First-principles data

Bi$_{6}$PbTe$_{10}$ (No. 166) by PBE+D3(BJ) -> calculated minimum direct energy gap 0.318 eV
rhombohedral TiBaO$_{3}$ (No. 160) by B3LYP -> calculated minimum direct energy gap 4.515 eV; vs measured: TiBaO3 (tetragonal, P4mm): smallest direct gap 3.05 eV (single crystal, 298 K, from k^2 extrapolation, optical absorption edge)
MoWS$_{2}$Se$_{2}$ (No. 187), under biaxial strain of +3% in the (0001) plane, other dimensions fixed by DFT-LDA (remark: doubtful: the gap is so narrow that the bands may be crossed or inverted) -> calculated minimum direct energy gap 0.426 eV; vs measured: MoWS2Se2 (alloy, P63/mmc): optical gap 1.74 eV (nanostructure, UV-Vis absorbance)
Zn$_{2}$Cd$_{3}$S$_{3}$Se$_{2}$ (No. 8), uniaxial strain ∥ [001]: +2.25%, transverse dimensions constant by optB88-vdW -> calculated minimum direct energy gap 0.819 eV
MgGeO$_{3}$ (No. 99), at 1 gigapascals by PBE+D3(BJ) -> calculated minimum direct energy gap 2.487 eV; vs measured: MgGeO3 (Pbca) at ambient pressure: optical gap 5.68 eV (polycrystal, 295 K, diffuse reflectance)
BiNaS$_{2}$ (No. 141), under biaxial strain of +3% in the (001) plane, other dimensions fixed by HSE06@PBE -> calculated minimum direct energy gap 1.417 eV; vs measured: BiNaS2 (alloy, Fm-3m): band gap 1.4 eV (nanostructure, optical absorption)
CaLiN (No. 62), (001)-plane biaxial strain: +1% by r2SCAN meta-GGA -> calculated minimum direct energy gap 1.906 eV
zinc-blende InAs, uniaxial strain ∥ [111]: +1.5%, transverse dimensions constant by PBE0 -> calculated minimum direct energy gap 0.424 eV; vs measured: unstrained InAs (F-43m): band gap 0.35 eV (300 K)
TiZrHf$_{2}$O$_{8}$ (No. 25) by DFT (PBE) -> calculated minimum direct energy gap 2.318 eV
GaAlSb2 (R3m), -1.5% uniaxial strain along [11-20] by DFT (PBE) -> calculated minimum direct energy gap 0.403 eV
SnHfS$_{4}$ (No. 164), under uniaxial strain of +1% in the [11$\bar{2}$0] direction by HSE06@PBE -> calculated minimum direct energy gap 2.541 eV
Bi4NO4Br (C2/m) by HSE06@PBE -> calculated minimum direct energy gap 1.249 eV
Na2Bi2SO3 (Imm2), at 1 GPa by GLLB-SC -> calculated minimum direct energy gap 2.920 eV
Sr2HfPbO6 (Fm-3m), at 4.5 GPa by optB88-vdW -> calculated minimum direct energy gap 2.850 eV
berlinite (AlPO4) (P3121) by DFT-LDA -> calculated minimum direct energy gap 5.884 eV
ordered In$_{0.625}$Al$_{0.375}$N (No. 12), C2/m chemical order, 50% hetero-pairs by mBJ -> calculated minimum direct energy gap 2.216 eV